Q: What does DFT-HSE06 give for the Ag-Sn-Bi compound AgSnBi (space group I4mm) (remark: doubtful: it includes the strain energy of another functional's geometry)?
A: The formation energy is 0.1 eV/atom.

Task: estimate the DFT-r2SCAN result for Bi2WO6 (space group Aea2).
Answer: formation energy -1.9 eV/atom
Experimentally, Bi2WO6 (Pca21) has a formation enthalpy of -1441 kJ/mol, or -1.659 eV/atom (oxide-melt solution calorimetry).

Task: estimate the DFT (LDA) result for the Rh-Cu-Al compound RhCu2Al4 (space group Cmmm).
Answer: formation energy -0.5 eV/atom

Q: What does SevenNet-l3i5 (machine-learned potential) give for the hafnium tantalum ruthenium nitride Hf3Ta2RuN6 (space group P3m1)?
A: The formation energy is -1.1 eV/atom.

Q: What does DFT-HSE06 give for Al6BSb7 (space group R3m) (remark: doubtful: it includes the strain energy of another functional's geometry)?
A: The formation energy is -0.1 eV/atom.

Task: estimate the DFT-r2SCAN result for Hg2Zn5Se2Te5 (space group R3m).
Answer: formation energy -0.5 eV/atom

Task: estimate the LAK result for AsIn2AlO6 (space group R3) (remark: doubtful: it includes the strain energy of another functional's geometry).
Answer: formation energy -2.0 eV/atom

Task: estimate the r²SCAN+D3(BJ) result for AlSbSiS (space group P3m1).
Answer: formation energy -0.4 eV/atom

Q: What does DFT-PBEsol give for Ti3Co2Au3 (space group P-62m)?
A: The formation energy is -0.5 eV/atom.

Task: estimate the DFT-PBEsol result for the Mn-Co-Ni compound MnCo2Ni (space group P4/mmm).
Answer: formation energy 0.0 eV/atom

Task: estimate the DFT-PBEsol result for the Ta-Cr compound Ta3Cr2 (space group I4/mmm).
Answer: formation energy 0.0 eV/atom

Task: estimate the AM05 result for the Mn-Fe-Pt-Pd compound MnFe2PtPd2 (space group P2/m) (remark: not the ground state; doubtful: it includes the strain energy of another functional's geometry).
Answer: formation energy -0.1 eV/atom